{"formula": "MgPt₂Sn₂", "sg": "P3̄m1, #164", "xc": "a learned potential, on a structure that the potential relaxed and DFT didn't", "volume by a learned potential, on a structure that it relaxed and DFT didn't [Å³ per atom]": 19.35, "formation energy by a learned potential, on a structure that it relaxed and DFT didn't [eV per atom]": -0.584, "energy above rivals by a learned potential, on a structure that it relaxed and DFT didn't [meV per atom]": 62}
{"formula": "B₃GdO₆", "sg": "Cc, #9", "xc": "DFT (r2SCAN)", "lead of parallel spins over the best other order [meV per magnetic atom]": -1}
{"formula": "Sr3LaGa2Ir2As2O6", "sg": "P4mm", "xc": "DFT (r2SCAN)", "formation energy [eV per atom]": -2.11}
{"formula": "MoNb₂Se₆V", "sg": "P6₃22, #182", "case": "temperature: 300", "xc": "DFT (r2SCAN)", "share of the heat-carrying phonons' scattering that is by four-phonon collisions at 300 K by the Boltzmann equation in r2SCAN [%]": 2.3, "free path beyond which half of the heat is carried at 300 K by the Boltzmann equation in r2SCAN [nm]": 59.2}
{"formula": "Zn(OH)₂·H₂O", "sg": "Cc, #9", "xc": "DFT (r2SCAN)", "hydrostatic piezoelectric coefficient [pC/N]": 6.2, "largest piezoelectric shear coefficient [pC/N]": 12.4, "largest coupling of a shear thickness vibration [%]": 5.4}
{"formula": "Sb₄SiSr₂", "sg": "I4̄2d, #122", "xc": "DFT (r2SCAN)", "shear modulus [GPa]": 10, "Young's modulus [GPa]": 27}
{"formula": "Ni₂TiZn", "sg": "Fm3̄m, #225", "xc": "DFT (r2SCAN)", "shear modulus [GPa]": 60, "Young's modulus [GPa]": 162}
{"formula": "As₃Be₄K", "sg": "P4/mmm, #123", "xc": "DFT (r2SCAN)", "calculated band gap [eV]": 0.80}
{"formula": "Y2Sc2Te3Se2S2", "sg": "P-1", "case": "temperature: 600, bands: hse06, carriers: holes, doping: 19", "xc": "r2SCAN's bands fitted to HSE06's (with spin-orbit coupling)", "band gap of the bands used, in HSE06 with spin-orbit coupling [eV]": 0.59}
{"formula": "SSn", "sg": "Ama2, #40", "case": "temperature: 300", "xc": "Boltzmann equation in r2SCAN+rVV10", "mean lattice thermal conductivity at 300 K by the Boltzmann equation in r2SCAN [W/(m K)]": 1.56, "lattice thermal conductivity in its worst direction at 300 K by the Boltzmann equation in r2SCAN [W/(m K)]": 0.84, "ratio of the best direction's lattice thermal conductivity to the worst's at 300 K by the Boltzmann equation in r2SCAN": 2.60, "mean width of the phonons, as a share of their frequency, at 300 K by the Boltzmann equation in r2SCAN [%]": 7.89, "share of the lattice thermal conductivity that is tunnelling between modes at 300 K by the Boltzmann equation in r2SCAN [%]": 10.67, "experiment": "SSn (Pnma): thermal conductivity = 1.23 W/(m K) (polycrystal, 295 K, less the electrons' part, laser flash)"}
{"formula": "PdSSe", "sg": "P2₁2₁2₁, #19", "xc": "hybrid DFT (HSE06)", "calculated band gap [eV]": 0.82, "experiment": "PdSSe (alloy, Pbca): band gap = 0.65 eV"}
{"formula": "AlB₈Mg₂Ta", "sg": "P6/mmm, #191", "xc": "DFT (r2SCAN)", "bulk modulus [GPa]": 194}
{"formula": "B₁₂Ge₃Sn", "sg": "Imm2, #44", "xc": "DFT (r2SCAN)", "density [g/cm³]": 4.37, "energy above competing phases [meV/atom]": 39, "cohesive energy [eV/atom]": 5.55}
{"formula": "2H-SiC", "sg": "P63mc", "case": "temperature: 300", "xc": "DFT (r2SCAN)", "lattice thermal conductivity along c at 300 K by the Boltzmann equation in r2SCAN [W/(m K)]": 428.86, "experiment": "SiC (4H, P63mc): thermal conductivity = 345 W/(m K) (single crystal, along c, 300 K, semi-insulating)"}
{"formula": "NdCrOS2", "sg": "C2/m", "xc": "hybrid DFT (HSE06)", "free path beyond which half of the heat is carried at 300 K by the Boltzmann equation in HSE06 [nm]": 44.6, "share of the heat-carrying phonons' scattering that is by four-phonon collisions at 300 K by the Boltzmann equation in HSE06 [%]": 4.3, "rise in the lattice thermal conductivity in HSE06 at 300 K with one isotope of each element [%]": 2.2}
{"formula": "B₂HfTaW", "sg": "P4/mbm, #127", "xc": "DFT (r2SCAN)", "density [g/cm³]": 14.77, "energy above competing phases [meV/atom]": 24, "cohesive energy [eV/atom]": 7.63, "states at Fermi level [per eV per atom]": 0.23}
{"formula": "F₁₀Hf₂O₂Rb₄", "sg": "C2/m, #12", "xc": "hybrid DFT (HSE06)", "calculated least direct gap [eV]": 6.22}
{"formula": "Ra₃SSn", "sg": "Pnma, #62", "xc": "DFT (r2SCAN)", "formation energy [eV per atom]": -1.25}
{"formula": "Ca₂NiO₆Sb", "sg": "P1̄, #2", "case": "double counting: following, bands: r2scan, kelvin: 600, wavelength: 633", "xc": "r2SCAN+DMFT at 600 K with no U on the anions, paramagnetic, from the conductivity under 0.5 eV", "remark": "as a metal, which may be false", "plasma energy of the conductivity under 0.5 eV by DMFT [eV]": 0.64}
{"formula": "Mg₅Sb₄Zn", "sg": "P3m1, #156", "xc": "DFT (r2SCAN)", "magnetic moment [μB per atom]": 0.00}
{"formula": "B3 BeTe", "xc": "DFT (r2SCAN)", "formation energy [eV per atom]": -0.47}
{"formula": "MgPd₂Sn", "sg": "Fm3̄m, #225", "case": "spin-orbit: if heavy", "xc": "the Boltzmann equation for a metal (r2SCAN, scaled by Ziman's formula, with PBEsol's spin-orbit correction)", "phonon-limited resistivity at 77 K by Ziman's formula in r2SCAN, with any correction for spin-orbit coupling [μΩ cm]": 2.17}
{"formula": "Bi₂Sn₂Sr₇", "sg": "R3̄m, #166", "xc": "DFT (r2SCAN)", "magnetic moment [μB per atom]": 0.00}
{"formula": "In₂Mg₂O₅", "sg": "Cmcm, #63", "xc": "hybrid DFT (HSE06)", "calculated band gap [eV]": 3.54}